Calculated properties

Formula, Symmetry, Case, Functional, Remark, V/N [Å³ per atom], experiment
HfZrO₄, "Cmmm, orthorhombic", -, HSE, -, 12.6, -
Co₂HfSi₂, "I4/mmm, tetragonal", +1% uniaxial strain parallel to [110], r²SCAN, -, 13.1, -
MgPdAu6, I4/mmm, -0.8% biaxial strain in the (001) plane, GGA-PBEsol, -, 16.5, -
ZrSe₂O₆, "P3̄m1, trigonal", (0001)-plane biaxial strain: +1.5%, HSE06+D3, doubtful: it relaxed to a cell whose proportions differ from the given one's by over 8%, 17.2, -
Sn₅C₄O, "R3̄m, rhombohedral", -, HSE, -, 13.8, -
Al₂B₆N₅P₃, "P3m1, trigonal", -1% uniaxial strain parallel to [11̄00], GGA-PBEsol, -, 9.2, -
PtCu₃, "Pm3̄m, cubic", +3% uniaxial strain parallel to [110], r²SCAN, -, 12.6, -
SrCF, C2/m, -4.5% biaxial strain in the (001) plane, WC, -, 16.4, -
antifluorite Mg₂Ge, "Fm3̄m, cubic", -, MS2, -, 21.6, -
H₃Te₂, "P1, triclinic", -, PET-OMAD-S+D3(BJ) (machine-learned potential), -, 16.2, -
Nb₃VO₁₀, "Pm, monoclinic", -, PET-MAD-S 1.6+D3(BJ) (machine-learned potential), -, 13.5, -
TlSe-type InGaTe2, I4/mcm, -2% biaxial strain in the (100) plane, MACE-MPA-0 (machine-learned potential), -, 30.8, -
NbNi2, I4/mmm, -, r²SCAN, -, 13.0, -
Sc₂Ni₈ZnAu, "P4̄m2, tetragonal", -, GGA-PBEsol, -, 12.5, -
Al₂PSb, "I4̄2d, tetragonal", -, HSE, -, 24.5, -
ZnPtF₆, "P3̄1c, trigonal", -, SevenNet-0 (machine-learned potential), -, 12.9, ZnPtF6 (R-3): volume = 12.37 Å³/atom (diffraction)